olivine LiFeAsO4 was studied in PET-OMat-S (machine-learned potential) (remark: not the ground state), where its volume equals 11.7 Å³ per atom.
Within DFT-PBEsol, Au3Ag2In2Sn3 [No. 6] (at a pressure of 6 GPa) is found to have a volume of 20.4 Å³ per atom.
Within DFT-PBE, an atomically thin sheet of MoTe2 is found to have an ionization potential of 4.88 eV.
Within PET-OMAD-S (machine-learned potential), MgCdF4 [No. 65] (+3% equibiaxial strain in (010), other strain components zero) (remark: without LO-TO splitting) is found to have a top optical phonon of 446 cm⁻¹.
Within DFT-PBE, BaLaAlO4 [I4mm] is found to have an energy of formation of -3.00 eV per atom.
EuSnN2 [No. 156] was studied in DFT-PBE, where its volume equals 18.4 Å³ per atom.
Within HSE06@PBE, SnSi7C8 [No. 6] is found to have a computed smallest direct gap of 2.539 eV.
CdSnO3 [R32] (+1.5% biaxial strain in the (0001) plane) was studied in MACE-MPA-0 (machine-learned potential), where its lowest optical phonon at the zone centre (negative if imaginary) equals 71.60 cm⁻¹.
WMo2Si6 [No. 21] (-2% uniaxial deformation along [100]) was studied in DFT-PBEsol, where its energy relative to the unstrained cell equals 6.861 meV/atom and its uniaxial stress, positive in tension equals -8.449 GPa.
Within GW (G0W0 from PBE), cubic Li3Bi [Fm-3m] is found to have a computed band gap of 0.97 eV. In the lab, Li3Bi (Fm-3m) shows a band gap of 0.7 eV (thermal gap).
Within DFT (r2SCAN), Co2RuPtSi8 [No. 25] is found to have an energy of formation of -0.39 eV per atom.
Within DFT-PBE, Cs4InNbBr12 [No. 166] (+0.8% uniaxial deformation along [11-20]) is found to have a computed smallest direct gap of 0.591 eV.
Within rSCAN, TiTa2N3 [No. 139] is found to have a density of states within about 0.2 eV of the Fermi level of 0.420 states/eV per atom.
Within DFT-PBE, Sr3CrN3 [No. 176] (+2% uniaxial deformation along [0001]) is found to have a density of states within about 0.4 eV of the Fermi level of 0.281 states/eV per atom, an energy relative to the unstrained cell of 1.935 meV/atom and a uniaxial stress, positive in tension of 1.582 GPa.
Within CHGNet 0.3.0 (machine-learned potential), wurtzite LiBr [No. 186] (remark: without LO-TO splitting) is found to have a top optical phonon of 273 cm⁻¹. As measured, LiBr (Fm-3m) has a highest zone-centre phonon of 171 cm⁻¹ (film, 295 K, far-infrared transmission minimum).
Within DFT-PBEsol, MnFe2Pd3Ni6 [No. 25] (+2.4% equibiaxial strain in (001), other strain components zero) is found to have a density of states within about 0.4 eV of the Fermi level of 0.827 states/eV per atom, a spin polarisation near the Fermi level of -45.96 %, a largest spin moment on one atom of 3.530 μB, an energy relative to the unstrained cell of 18.09 meV/atom and a mean in-plane stress, positive in tension of 9.512 GPa.